Calculated properties

Q: What does HSE06 give for In17CmAs6Se36 [P1]?
A: The theoretical bandgap is 1.4 eV.

Q: What does r2SCAN give for Mg4HfPd4 intermetallic [I4/mmm]?
A: The magnetic moment is 0.0 μ_B/atom.

Q: What does r²SCAN+rVV10 give for NiCoCrNbO6 [R3]?
A: The bulk elastic modulus is 219 GPa.

Q: What does r²SCAN+rVV10 give for BaLaSn2Se (barium lanthanum tin selenide) [P4/nmm] (non-spin-polarized)?
A: The theoretical density is 6.12 g/cc, the cohesive energy per atom is 4.47 eV atom⁻¹ and the DOS at the Fermi level is 0.635 per eV per atom.

Task: estimate the r2SCAN result for Zr10N12Te3 [P-3m1].
Answer: V/N 15 Å3/atom

Q: What does r2SCAN give for iridium [Cm]?
A: The magnetic moment is 0.0 μ_B/atom.

Task: estimate the r2SCAN result for Pt6InGa5 [P-62m].
Answer: shear modulus 41 GPa and Young's modulus E 113 GPa

Q: What does HSE06 give for Na2ZrSe3 (sodium zirconium selenide) [C2/m]?
A: The magnetic moment is 0.0 μ_B/atom.

Q: What does DD-r²SCANH with spin-orbit coupling give for Sc2O2Te [P21/m]?
A: The minimum direct energy gap less the fundamental gap with the dielectric-dependent hybrid DD-r²SCANH is 0.58 eV.

Q: What does r2SCAN give for TaIrAu intermetallic [Pnma]?
A: The shear modulus is 95 GPa and the Young's modulus E is 252 GPa.

Q: What does r²SCAN+rVV10 give for Ca5Sn2As6 (calcium tin arsenide) [Pbam]?
A: The theoretical density is 4.46 g/cc, the energy relative to competing phases is -17 meV per atom and the cohesive energy per atom is 3.85 eV atom⁻¹.

Q: What does r²SCAN+rVV10 give for Cs4BiSbO5 [P-1]?
A: The V/N is 26 Å3/atom.

Task: estimate the r²SCAN+U+rVV10 result for CsMoTcO7 (cesium molybdenum technetium oxide) [Cmc21].
Answer: V/N 15 Å3/atom

Experimentally, SbO(AsO4) (P212121) has a volume of 14.04 Å³/atom (diffraction).
Q: What does r²SCAN+D4 give for SbO(AsO4) [P212121]?
A: The V/N is 14 Å3/atom.

Q: What does r²SCAN+rVV10 give for BiSnSe3 [P21/m]?
A: The bulk elastic modulus is 37 GPa.

Task: estimate the PET-MAD corrected by r²SCAN+U, by classical dynamics result for BaBi2O4 (barium bismuth oxide) [C2/c] (element: O, temperature: 1200, vacancies: 2).
Answer: base-10 logarithm of the oxygen tracer diffusivity D* (or its upper bound) at 1200 K and 2% vacancies on the O sublattice, by MD using a DFT-corrected machine-learning potential -5.41 cm²/s, log₁₀ of the 1200 K O ionic conductivity σ (O vacancy fraction 2%, may be an upper limit) -0.03 log₁₀ of S/cm and activation energy of oxygen self-diffusion with 2% vacancies on the oxygen sublattice from molecular dynamics with a DFT-corrected interatomic potential 0.58 eV